C4H3O2N2I (P21): theory against experiment

Volume. Calculations give 12.38 Å³/atom with r2SCAN+rVV10. In the lab it is 12.92 Å³/atom (298 K, diffraction).